DFT results

Within mBEEF, BeNaRb<sub>2</sub>F<sub>6</sub> in Fm-3m, cubic is found to have an atomic volume of 14.0 Å³ per atom.
Within DFT-PBEsol, Al<sub>2</sub>Sc<sub>3</sub>N<sub>5</sub> in R-3m, rhombohedral is found to have an atomic volume of 10.0 Å³ per atom.
PdCo<sub>3</sub>Ni<sub>2</sub> in P-6m2, hexagonal ((11-20) plane strained biaxially by -1%) was studied in HISS (remark: doubtful: the cell isn't fully relaxed), where its atomic volume equals 13.1 Å³ per atom.
Within PET-OMAD-S (machine-learned potential), wurtzite zinc monoxide is found to have an atomic volume of 11.8 Å³ per atom. In the lab, it shows a volume of 11.80 Å³/atom (diffraction).
K2YBiSe4 in P2/m was studied in PET-OMat-S (machine-learned potential), where its atomic volume equals 30.5 Å³ per atom.
Within SevenNet-0 (machine-learned potential), RuMoTi<sub>2</sub> in P4/mmm, tetragonal is found to have an atomic volume of 15.3 Å³ per atom.
Within DFT (r2SCAN), HgSrF<sub>4</sub> in P4/mmm, tetragonal is found to have an atomic volume of 15.3 Å³ per atom.
Within r²SCAN+rVV10+SOC, HgCs<sub>2</sub>GeSe<sub>4</sub> in I-42m, tetragonal (uniaxial strain ε = -2.4% along [110]) is found to have an atomic volume of 31.6 Å³ per atom.
Within hybrid DFT (HSE06), Al<sub>4</sub>FeCr<sub>3</sub> in P4/mmm, tetragonal (remark: not the ground state; doubtful) is found to have an atomic volume of 14.5 Å³ per atom.
Within PET-MAD-S 1.6 (machine-learned potential), Sn<sub>3</sub>Ti<sub>2</sub>C<sub>5</sub> in P3m1, trigonal is found to have an atomic volume of 14.7 Å³ per atom.
HgSnTeSe in Cm, monoclinic was studied in PET-MAD-S 1.6 (machine-learned potential), where its atomic volume equals 33.1 Å³ per atom.
Al<sub>3</sub>CdRu<sub>2</sub> in Cmmm, orthorhombic was studied in DFT-PBEsol, where its atomic volume equals 14.4 Å³ per atom.
Within DFT-PBEsol, B19 PtNb is found to have an atomic volume of 15.9 Å³ per atom.
bismuth sulphide (Bi<sub>2</sub>S<sub>3</sub>) in R-3c, rhombohedral (uniaxial strain ε = +1.6% along [0001]) was studied in AM05, where its atomic volume equals 27.6 Å³ per atom. In the lab, unstrained Bi2S3 (Pnma) shows a volume of 25.36 Å³/atom (diffraction).
Within DFT-PBEsol, BeCN2 in I-4m2 (+1% uniaxial strain along [001]) is found to have an atomic volume of 9.4 Å³ per atom.
Within r²SCANh, Cd<sub>2</sub>OS in P3m1, trigonal (pressure: 0.5 GPa) is found to have an atomic volume of 20.2 Å³ per atom.